Simulation summary

Within optB88-vdW, C24H28N2O4 in C2/c, No. 15 (at 2 GPa) is found to have a hole conductivity effective mass (directional harmonic mean) of 2.562 m_e.

Within HSE06, Ga1 Hf4 In1 Pt4 Sb2 in I-4, No. 82 is found to have a D_calc of 12.90 g/cm^3, an average nearest-neighbor distance ⟨d_NN⟩ of 2.693 angstrom, a cell length a of 6.274 angstrom, a unit cell dimension c of 12.58 angstrom and an average distance from the Ga site to its 4 nearest neighbors of 2.690 angstrom.

Within HSE06, Gd2 O2 Sc1 in I4/mmm, No. 139 is found to have a calculated electronic band gap of 0.00 eV.

Within r2SCAN+rVV10, S1 Sn1 in P21/m, No. 11 is found to have a mean atomic volume of 24.2 Å³ per atom. Experiment gives S1 Sn1 (Pnma) a volume of 24.54 Å³/atom (diffraction).

Within HSE06+D3(BJ), C1 F3 I3 Si1 in C2/m, No. 12 is found to have a calculated electronic band gap of 3.57 eV.

Within HSE06, Al1 Ga1 Mo4 W2 in P-1, No. 2 (P-1 order) (remark: doubtful: it includes the strain energy of another functional's geometry) is found to have a formation energy per atom of -0.14 eV atom⁻¹.

BaSrSn2H12 in R-3m was studied in SevenNet-0 (machine-learned potential) (remark: without LO-TO splitting), where its highest optical phonon frequency at Γ equals 1675 cm⁻¹.

Within PBEsol, K2InBiI6 in R3 is found to have an electron effective mass of 0.28 m_e.

Within HSE06, Lu3CuGeS7 in P63 (at 7.5 GPa) is found to have a cell length a of 9.476 angstrom, a unit cell dimension c of 5.553 angstrom, a D_calc of 6.811 g/cm^3, an average nearest-neighbor distance ⟨d_NN⟩ of 2.306 angstrom, a smallest first-neighbour distance of sulfur of 2.146 angstrom and a maximum first-shell S–neighbour separation r_max of 2.212 angstrom.

Within DD-RSH-CAM, bromoform (CHBr3) in P63, No. 173 (at 1.5 GPa) is found to have a calculated smallest direct gap of 6.539 eV.

TaAlN in P4/nmm was studied in PBEsol, where its formation energy per atom equals -0.70 eV atom⁻¹.

V4Ni in Fmmm was studied in r²SCAN, where its N(E) within ~0.2 eV of E_F equals 1.324 states/eV per atom.

Cr1 Fe1 P2 Sr1 in I-4m2, No. 119 was studied in TPSS, where its mean atomic volume equals 17.2 Å³ per atom.

Within r²SCAN, BaCaY4O8 in F-43m is found to have a compression modulus of 115 GPa.

Au2 In1 Sb2 in P63/mmc, No. 194 was studied in LDA (remark: doubtful), where its N(E) within ~0.2 eV of E_F equals 0.363 states/eV per atom.

Within MACE-MPA-0 (machine-learned potential), Be2 Mg5 S8 Zn1 in C2, No. 5 is found to have a formation energy per atom of -1.22 eV atom⁻¹.

S8 V5 in C2/m, No. 12 (+0.5% biaxial strain in the (100) plane) was studied in r²SCAN, where its magnetization M equals 0.69 μB/atom.

Within HSE06, Ag2 Ga2 S1 Te3 in Pm, No. 6 (P1 order with 50% unlike pairs) (remark: doubtful: it includes the strain energy of another functional's geometry) is found to have a formation energy per atom of -0.31 eV atom⁻¹.

Within PBEsol, Cr1 Hf2 Mn1 Zr2 in Cmcm, No. 63 (on the lattice of Zr2CrTi2Mn) is found to have a compression modulus of 199 GPa.

C10H10O2S2 in C2/c, No. 15 was studied in r2SCAN+rVV10, where its electron effective mass equals 2.29 m_e.

Cu4 Ge1 S8 Si1 Zn2 in Amm2, No. 38 was studied in PBEsol, where its calculated electronic band gap equals 0.61 eV.

Within PBEsol, Ag1 Au1 K2 P2 Rb2 in Pm, No. 6 is found to have a mean atomic volume of 28.8 Å³ per atom.

Within PBEsol, matlockite-type BaFBr in P4/nmm is found to have a calculated electronic band gap of 4.66 eV. Experimentally, it has an optical gap of 7.6 eV (excitation spectrum threshold).

MnFe2PdPt2 in P4mm (on the lattice of MnFe2PdNi2) was studied in PBEsol+DMFT, where its largest screened d-shell local moment in the paramagnetic phase equals 3.547 μB and its maximum short-time (τ = 0) d-shell moment equals 3.711 μB.